{"formula": "ordered Hg₀.₂₅Zn₀.₇₅S₀.₇₅Te₀.₂₅", "sg": "R3m", "case": "(0001) in-plane biaxial strain of +1.6%, no out-of-plane cell relaxation", "xc": "Stillinger-Weber (force field)", "E_strained − E_unstrained [meV atom⁻¹]": 7.876, "direction-averaged in-plane stress σip (positive for tension) [GPa]": 3.283}
{"formula": "Ga2B5N6P", "sg": "R3m", "case": "+2% biaxial strain in the (0001) plane, other dimensions held", "xc": "DFT-PBEsol", "DOS near EF (about ±0.4 eV) [states/eV per atom]": 0.039, "E_strained − E_unstrained [meV atom⁻¹]": 10.44, "direction-averaged in-plane stress σip (positive for tension) [GPa]": 10.38}
{"formula": "Sn2Ge2Si3", "sg": "R3m", "case": "+1.6% biaxial strain in the (0001) plane", "xc": "GFN1-xTB (tight binding)", "volume [A^3/atom]": 26}
{"formula": "GaBiS", "sg": "C2/m", "xc": "DFT (LDA)", "remark": "doubtful: it includes the strain energy of another functional's geometry", "E_form [eV per atom]": -0.4}
{"formula": "AgAlPbSe₄", "sg": "I4̄", "xc": "PET-OMAD-S (machine-learned potential)", "remark": "without LO-TO splitting", "ω_max(Γ) [cm^-1]": 355}
{"formula": "C₅H₅Cl₃GaN", "sg": "P2₁/c", "xc": "rVV10", "volume [A^3/atom]": 15, "experiment": "volume = 14.96 Å³/atom (123 K, diffraction)"}
{"formula": "NbAl4", "sg": "I4/m", "xc": "hybrid DFT (HSE06)", "E_form [eV per atom]": -0.3}
{"formula": "Mn₃Al₂Ge", "sg": "Cmmm", "xc": "PET-OMat-S (machine-learned potential)", "remark": "without LO-TO splitting", "ω_max(Γ) [cm^-1]": 352}
{"formula": "AlBiO₃", "sg": "C2/m", "case": "biaxially strained by +2% in the (001) plane", "xc": "AM05", "E_strained − E_unstrained [meV atom⁻¹]": 4.918, "direction-averaged in-plane stress σip (positive for tension) [GPa]": 3.229}
{"formula": "Mg₅PbSSe₅", "sg": "R3", "xc": "GW (G₀W₀@r2SCAN)", "calculated electronic band gap [eV]": 3.0}
{"formula": "PdHF₆", "sg": "C2/m", "case": "biaxially strained by +1.5% in the (001) plane", "xc": "SG4", "remark": "doubtful: the average over energy may be far from the value at the Fermi level itself, and can even change the other way", "DOS near EF (about ±0.2 eV) [states/eV per atom]": 0.765}
{"formula": "AgAlS2", "sg": "P3m1", "case": "-0.5% uniaxial strain along [11-20]", "xc": "GLLB-SC", "calculated Eg^dir [eV]": 3.182, "experiment": "AgAlS2 (I-42d): band gap = 3.19 eV (the energy of the direct band-edge exciton, at 300 K, by thermoreflectance spectroscopy, on a single crystal)"}
{"formula": "ordered Cs₀.₅Rb₀.₅CdSb₀.₅As₀.₅", "sg": "Amm2", "xc": "HISS", "remark": "doubtful: it includes the strain energy of another functional's geometry", "relative energy E_rel (reference: Imm2 ordering) [meV atom⁻¹]": -3.323}
{"formula": "CoAg", "sg": "R3̄m", "case": "ferromagnetic (0001) sheets with alternating magnetization", "xc": "DFT-PBEsol", "DOS near EF (about ±0.4 eV) [states/eV per atom]": 1.210, "maximum atom-resolved spin moment [μB]": 1.736, "energy relative to the ferromagnetically initialized state [meV per Co atom]": 31.63}
{"formula": "GaAl₂P₃", "sg": "P3m1", "case": "uniaxial strain ∥ [0001]: +0.8%", "xc": "GFN1-xTB (tight binding)", "remark": "without LO-TO splitting", "ω_max(Γ) [cm^-1]": 384}
{"formula": "ordered Sn₀.₅Ge₀.₅S₀.₅Te₀.₅", "sg": "Pm", "case": "uniaxial strain ∥ [010]: -1.5%", "xc": "hybrid DFT (HSE06)", "calculated Eg^dir [eV]": 1.134, "orientationally averaged effective hole mass (harmonic average) [mₑ]": 0.266}